Simulation summary

## trigonal zirconium titanium nitride Zr5TiN6 (P-3m1)
LDA results
density of states within about 0.4 eV of the Fermi energy: 0.358 states/eV per atom

## trigonal AsBaBeH (P3m1)
GW (G₀W₀@HSE06) results
calculated band gap: 2.44 eV

## kawazulite (Bi2SeTe2), [11-20]–[1-100] shear strain: +1.8%
GW (G₀W₀@r2SCAN) results
calculated smallest valence-to-conduction band gap at the same k-point: 0.653 eV
experiment: unstrained Bi2SeTe2 (R-3m): band gap 0.3 eV

## tetragonal Fe3GaAl2 intermetallic (P4/mmm), -3.6% (001) biaxial strain, out-of-plane dimension fixed
v2-sregTM results
magnetic moment: 0.31 μB/atom

## orthorhombic AgAuCs2S4Ti (C222), under an applied pressure of 2 GPa
LDA results
atomic volume: 24.1 A^3/atom

## RbNaLiP (R3m)
HSE12s results
calculated band gap: 0.58 eV

## V3Sn (P4/mmm)
LDA results
atomic volume: 14.4 A^3/atom
experiment: V3Sn (Pm-3n): volume 15.39 Å³/atom (diffraction)

## orthorhombic GeSi2Sn (Fmm2)
GFN1-xTB (tight binding) results
atomic volume: 25.9 A^3/atom

## monoclinic Ge2H6KNa (Pm)
r2SCAN results
density: 2.269 g cm⁻³
average nearest-neighbor distance: 1.807 Å
unit-cell edge length a: 4.738 Å
lattice parameter b: 5.263 Å
unit cell dimension c: 6.549 Å
∠(a, c) of the conventional cell: 107.1 deg

## tetragonal titanium tin sulfide TiSnS4 (I-4)
r2SCAN results
density: 3.038 g cm⁻³
average nearest-neighbor distance: 2.297 Å
unit-cell edge length a: 5.632 Å
unit cell dimension c: 10.16 Å
average distance from the Ti site to its 4 nearest neighbors: 2.274 Å

## hexagonal silver copper gallium oxide AgCuGa2O4 (P-6m2)
MACE-MPA-0 (machine-learned potential) results
remark: without LO-TO splitting
maximum zone-center phonon frequency (no LO-TO splitting): 659 cm^-1

## orthorhombic indium gallium nitride In5GaN6 (C222)
PBEsol results
ΔEf: -0.07 eV per atom

## B2 InPd, +2.25% [111] uniaxial strain
r2SCAN results
remark: without LO-TO splitting
maximum zone-center phonon frequency (no LO-TO splitting): 144 cm^-1

## tetragonal HfTaIn4 intermetallic (P4/mmm), (001) in-plane biaxial strain of -1%
PBEsol results
remark: without LO-TO splitting
maximum zone-center phonon frequency (no LO-TO splitting): 171 cm^-1

## orthorhombic VPd2Au intermetallic (Fmmm)
HSE06 results
density of states within about 0.4 eV of the Fermi energy: 0.255 states/eV per atom
largest normal-mode wavenumber at the simulation cell's Brillouin-zone center: 204.2 cm^-1
highest spin magnetic moment among all atomic sites: 2.215 μ_B

## Ba2ZrGeO6 (Fm-3m)
PET-MAD-S 1.6 (machine-learned potential) results
atomic volume: 13.2 A^3/atom

## trigonal MgO6TeTi (P312)
r2SCAN results
min. optical phonon freq. at Γ (imag. as negative): 89.88 cm^-1

## trigonal Cd6SSe7Zn2 (P3m1)
MACE-MPA-0 (machine-learned potential) results
ΔEf: -0.64 eV per atom

## rhombohedral magnesium zinc selenide MgZnSe2 (R3m)
PET-OMat-S (machine-learned potential) results
ΔEf: -0.97 eV per atom

## monoclinic yttrium indium nitride Y5InN6 (P2/m)
evGW0@r2SCAN results
calculated band gap: 1.23 eV

## rhombohedral barium strontium platinum silicide BaSrPtSi (R3m)
PBEsol results
ρλ figure of merit for basal-plane transport: 26.87 10⁻¹⁶ Ω m²
Poisson's ratio from the Hill-averaged bulk and shear moduli: 0.327

## tetragonal magnesium indium gallium telluride MgInGaTe4 (I-4)
r2SCAN results
ΔEf: -0.62 eV per atom

## δ-AuSn
PBEsol results
atomic volume: 22.5 A^3/atom
experiment: volume 22.35 Å³/atom (diffraction)

## tetragonal AsIn5P4 (I-4m2)
GFN1-xTB (tight binding) results
single-crystal elastic constant C44: 28.74 GPa
Poisson's ratio from the Hill-averaged bulk and shear moduli: 0.341
calculated Vickers hardness (empirical relation): 3.454 GPa
isotropic aggregate VP: 4.460 km s⁻¹
polycrystalline shear wave velocity: 2.189 km s⁻¹
Debye temperature from elastic constants: 244.3 K